First-principles data

formula; space group; system; measured; method; remark; result
ordered W₀.₅Mo₀.₅Co₃; P6̄m2, No. 187; at p = 10 GPa; -; r2SCAN; -; "density of states within about 0.2 eV of the Fermi level 0.632 states/eV per atom; spin polarisation near the Fermi level 14.92 %; largest spin moment on one atom 0.624 μB"
Ru; -; at p = 8 GPa; -; PBEsol+SOC; -; "density of states within about 0.2 eV of the Fermi level 0.745 states/eV per atom; mean Fermi velocity 7.187 10⁵ m/s"
WTaS₂Se₂; P3m1, No. 156; -; -; LDA; -; density of states within about 0.2 eV of the Fermi level 0.429 states/eV per atom
GaMo₂C MAX phase; -; -3.6% (112̄0) biaxial strain, out-of-plane dimension fixed; -; r2SCAN; -; "density of states within about 0.2 eV of the Fermi level 0.488 states/eV per atom; energy relative to the unstrained cell 58.42 meV/atom; mean in-plane stress, positive in tension -21.44 GPa"
InAg; P3̄m1, No. 164; -; -; AM05; doubtful: the k-mesh, or the interpolation on it, may be too coarse; "density of states within about 0.2 eV of the Fermi level 0.422 states/eV per atom; mean Fermi velocity 8.625 10⁵ m/s"
WN; I4/mmm, No. 139; -; -; PBE; -; "density of states within about 0.2 eV of the Fermi level 0.405 states/eV per atom; mean Fermi velocity 3.735 10⁵ m/s"
Ru₂TaTi; P4/mmm, No. 123; -; -; PBEsol; -; "density of states within about 0.2 eV of the Fermi level 0.778 states/eV per atom; mean Fermi velocity 3.471 10⁵ m/s"
FeCo; R3̄m, No. 166; -; FeCo (Pm-3m): ordered moment = 2.9 μB (for Fe); PBE; -; "density of states within about 0.2 eV of the Fermi level 1.296 states/eV per atom; mean Fermi velocity 2.718 10⁵ m/s; spin polarisation near the Fermi level -21.15 %; largest spin moment on one atom 2.284 μB"
Nb₂VCN₂; P3m1, No. 156; cell parameters taken from TiNb₂CN₂; -; PBEsol; -; density of states within about 0.2 eV of the Fermi level 0.561 states/eV per atom
Au₃SbBi₂; P3m1, No. 156; -; -; LAK; -; density of states within about 0.2 eV of the Fermi level 0.548 states/eV per atom
HfZrN2; P-6m2; -; -; MS2; -; density of states within about 0.2 eV of the Fermi level 0.266 states/eV per atom
WZr₄C₅; R3̄m, No. 166; under uniaxial strain of -3% in the [0001] direction; -; PBEsol; -; "density of states within about 0.2 eV of the Fermi level 0.235 states/eV per atom; energy relative to the unstrained cell 14.06 meV/atom; uniaxial stress, positive in tension -12.29 GPa"
BiAuNi₂; Fm3̄m, No. 225; -; -; revPBE; -; "density of states within about 0.2 eV of the Fermi level 0.620 states/eV per atom; mean Fermi velocity 4.593 10⁵ m/s"
PtNi; P6̄m2, No. 187; ε = +3.6% along [0001], all other strain components zero; unstrained Ni0.5Pt0.5 (alloy, Fm-3m): ordered moment = 0.28 μB (for Ni, magnetic diffuse neutron scattering); vdW-DF-C09; -; "density of states within about 0.2 eV of the Fermi level 1.870 states/eV per atom; mean Fermi velocity 2.415 10⁵ m/s; spin polarisation near the Fermi level -76.75 %; largest spin moment on one atom 0.811 μB; uniaxial stress, positive in tension 11.40 GPa"
PbSi₃C₃Sn; P3m1, No. 156; +4.5% shear deformation between [11̄00] and [0001]; -; r²SCAN+rVV10; -; density of states within about 0.2 eV of the Fermi level 0.183 states/eV per atom
ScNbGa2Sb2; Amm2; +1.6% biaxial strain in the (001) plane; -; PBEsol; -; "density of states within about 0.2 eV of the Fermi level 0.378 states/eV per atom; energy relative to the unstrained cell 5.553 meV/atom; mean in-plane stress, positive in tension 2.967 GPa"
delta′-NbN; P6₃/mmc, No. 194; -; -; PBE; -; "density of states within about 0.2 eV of the Fermi level 0.213 states/eV per atom; mean Fermi velocity 4.313 10⁵ m/s"
B1 ScN; -; under uniaxial strain of +1.5% in the [001] direction; -; TPSS; -; density of states within about 0.2 eV of the Fermi level 0.018 states/eV per atom
VTiO₄; I4̄m2, No. 119; +0.75% equibiaxial strain in (110); -; PBEsol; -; "density of states within about 0.2 eV of the Fermi level 0.523 states/eV per atom; spin polarisation near the Fermi level 89.83 %; largest spin moment on one atom 0.912 μB; energy relative to the unstrained cell 0.680 meV/atom; mean in-plane stress, positive in tension 1.489 GPa"
Nb₂CS₂; -; 2D sheet, +1% uniaxial strain along the shortest lattice vector; -; PBEsol; -; "density of states within about 0.2 eV of the Fermi level 0.281 states/eV per atom; energy relative to the unstrained cell 1.076 meV/atom; uniaxial stress, positive in tension 2.076 N/m"
VWS₂Se₂; P3m1, No. 156; +3% equibiaxial strain in (0001); -; LDA; -; "density of states within about 0.2 eV of the Fermi level 0.423 states/eV per atom; spin polarisation near the Fermi level -36.45 %; largest spin moment on one atom 0.546 μB"
rock-salt TiC; Fm3̄m, No. 225; -; -; PW91; -; density of states within about 0.2 eV of the Fermi level 0.147 states/eV per atom
In₃NSb₂; Immm, No. 71; -; -; WC; -; density of states within about 0.2 eV of the Fermi level 0.336 states/eV per atom
HfIn₂CdO₆; P6̄m2, No. 187; -; -; LDA; -; density of states within about 0.2 eV of the Fermi level 0.105 states/eV per atom